First-principles data

Calculations on Mn(Fe) (next to 8 Fe) in cubic Fe5Si3 [Im-3m, no. 229] (10% Mn) with DFT-PBEsol yield a cell length a of 5.484 Å, a doped-site bond distance d_avg, averaged over the 8 nearest neighbours of 2.375 Å and a volumetric strain based on volume per atom of 0.099 %.
Calculations on trigonal Co2Si3 [P-3m1, no. 164] with DFT (r2SCAN) yield a cell length a of 3.801 Å, a c-axis lattice parameter of 4.620 Å, a calculated density of 5.806 g/cc, an average nearest-neighbor distance of 2.266 Å and a minimum interatomic distance of 2.254 Å.
Calculations on Pt(Sc) (site 3 of 3) in monoclinic Sc2O3 (1 in 12) with hybrid DFT (HSE06) yield a cell length a of 13.20 Å, a b lattice parameter of 3.201 Å, a c-axis lattice parameter of 8.003 Å, a doped-site bond distance d_avg, averaged over the 6 nearest neighbours of 2.134 Å and a volumetric strain based on volume per atom of 0.246 %.
Calculations on P(N) in triclinic Ba8AuN2 [P-1, no. 2] (1 in 6) with DFT-PBEsol yield a cell length a of 7.395 Å, a b lattice parameter of 9.147 Å, a c-axis lattice parameter of 9.131 Å and a volumetric strain based on volume per atom of -0.009 %.
With DFT (r2SCAN), we obtain for MgZnGa4O8 [C2/m] a cell length a of 10.12 Å, a b lattice parameter of 5.920 Å and a c-axis lattice parameter of 5.809 Å.
Calculations on O(C) (site 4 of 5) in monoclinic Ta5TiC5Si [Cm, no. 8] (10% O) with DFT (r2SCAN) yield a cell length a of 10.37 Å, a b lattice parameter of 3.099 Å, a c-axis lattice parameter of 10.02 Å, a doped-site bond distance d_avg, averaged over the 5 nearest neighbours of 2.229 Å and a volumetric strain based on volume per atom of -1.765 %.
Calculations on tetragonal Sc4FeIn3 [P4/mmm, no. 123] with DFT (r2SCAN) yield a cell length a of 3.251 Å, a c-axis lattice parameter of 15.85 Å, a calculated density of 5.751 g/cc, an average nearest-neighbor distance of 2.991 Å and an average distance between In and its 14 nearest neighbours of 3.298 Å.
With hybrid DFT (HSE06), we obtain for orthorhombic TlO4Cl a cell length a of 9.502 Å, a b lattice parameter of 5.934 Å, a c-axis lattice parameter of 7.683 Å, a calculated density of 4.659 g/cc, an average nearest-neighbor distance of 1.707 Å and a minimum interatomic distance of 1.429 Å. In the lab, it shows a = 9.304, b = 5.845, c = 7.51 Å (diffraction, on the paper's own axes) and a density of 4.959 g/cm³ (orthorhombic, 293 K).
With DFT-PBEsol, we obtain for Sb substituting for In in Ni3In [Pm-3m] (1 in 8) a cell length a of 3.681 Å, a doped-site bond distance d_avg, averaged over the 12 nearest neighbours of 2.588 Å and a volumetric strain based on volume per atom of -0.165 %.
Calculations on monoclinic YCuTe2 [P2/m, no. 10] with hybrid DFT (HSE06) yield a cell length a of 6.948 Å, a b lattice parameter of 4.342 Å, a c-axis lattice parameter of 7.512 Å and an angle between the a and c axes of the conventional cell of 90.93 °.
Calculations on Zn(Pd) (5-fold site) in orthorhombic Ba2PtPd3Ga4 [C222, no. 21] (1 in 9) with DFT-PBEsol yield a cell length a of 6.333 Å, a b lattice parameter of 6.279 Å, a c-axis lattice parameter of 10.38 Å, a doped-site bond distance d_avg, averaged over the 5 nearest neighbours of 2.666 Å and a volumetric strain based on volume per atom of 0.453 %.
Calculations on W substituting for V in VNi2Ga [I4/mmm] (1 in 8) with DFT-PBEsol yield a cell length a of 3.924 Å, a doped-site bond distance d_avg, averaged over the 14 nearest neighbours of 2.674 Å and a volumetric strain based on volume per atom of 0.885 %.
Calculations on substitutional vanadium on the titanium site in trigonal HfTiSi [P31m, no. 157] (1 in 9) with DFT (r2SCAN) yield a cell length a of 6.941 Å, a c-axis lattice parameter of 3.658 Å, a doped-site bond distance d_avg, averaged over the 4 nearest neighbours of 2.553 Å and a volumetric strain based on volume per atom of -0.835 %.
With DFT (r2SCAN), we obtain for rhombohedral Y3C2 [R-3m, no. 166] a cell length a of 3.632 Å, a c-axis lattice parameter of 28.19 Å, a calculated density of 4.497 g/cc, an average nearest-neighbor distance of 2.434 Å and a minimum interatomic distance of 2.384 Å.
With hybrid DFT (HSE06), we obtain for trigonal ordered In0.75Al0.25As [P3m1, no. 156] a cell length a of 4.233 Å, a c-axis lattice parameter of 13.93 Å, a calculated density of 5.154 g/cc, an average nearest-neighbor distance of 2.570 Å and a minimum interatomic distance of 2.466 Å.
Calculations on Bi substituting for Si (next to 4 Si and 4 Zr) in ZrSi2 [C2/c] (1 in 20) with DFT (r2SCAN) yield a cell length a of 3.730 Å, a b lattice parameter of 14.99 Å, a c-axis lattice parameter of 3.695 Å, a doped-site bond distance d_avg, averaged over the 8 nearest neighbours of 2.863 Å and a volumetric strain based on volume per atom of 2.763 %.